crystal	space group	system	measured	theory	remark	result
tetragonal Fe-Co-Ni compound FeCo₂Ni(100) surface	I4̄m2, tetragonal	5.2 Å thick	-	PBEsol	-	electron work function 4.8 eV
monoclinic zirconium tin platinum sulfide Zr₂SnPtS₈	C2/m, monoclinic	ultrathin sheet, N = 2 layers	-	PBE+D3(BJ)	-	theoretical smallest valence-to-conduction band gap at the same k-point 1.148 eV
monoclinic manganese molybdenum oxide MnMoO₄(001) surface	P2/c, monoclinic	9.5 Å thick	-	LDA	not the ground state	electron work function 5.2 eV
orthorhombic GeSe	-	ultrathin sheet, 1L nanosheet	GeSe (orthorhombic layered, Pnma): ionisation energy 5.48 eV (XPS)	PBE0@PBE	-	ionization potential 5.1 eV
rhombohedral barium strontium titanium oxide BaSrTi₂O₆	R3m, rhombohedral	neutral vacancy on the Ti sublattice (V_Ti) (site 2 of 2), 30-atom supercell, elemental reference states	-	MACE-MPA-0+D3(BJ) (machine-learned potential)	-	formation energy E_f 12.7 eV
rhombohedral Sb₂Se₂Te	R3̄m, rhombohedral	ultrathin sheet, N = 3 layers	-	r2SCAN+D4	-	ionization potential 5.4 eV
orthorhombic vanadium boride V₂B₃(001) surface	Cmcm, orthorhombic	6.0 Å thick	-	PBE	-	E_surf 3.7 J m-2
Ge2NBr	Pmn21	-	-	rVV10	-	Voigt–Reuss–Hill shear modulus 17.70 GPa; VRH Young's modulus 43.98 GPa; VRH Poisson's ratio 0.242